Computed values

Within PBEsol, a (100)-oriented tetragonal GeO2 surface (t_film = 4.4 Å) is found to have an average distance from each atom to its closest neighbor of 1.822 Å, a slab thickness between the outermost nuclei of 4.114 Å and a closest atom–atom distance of 1.820 Å.
β-WP2 was studied in PBE, where its mean density of states in a window of roughly ±0.2 eV centred on E_F equals 0.186 states/eV per atom.
In experiments on the (10-10) surface of ZnO (P63mc), the ionisation energy is 7.82 eV ((10-10) face). a (10-10)-oriented B4 ZnO surface (t_film = 8.4 Å) was studied in PBEsol, where its valence band maximum below the vacuum level equals 5.85 eV.
Within PBE+D3(BJ), Sb2SeS2 [Pnma, #62] is found to have a cell volume per atom of 24.3 Å3/atom.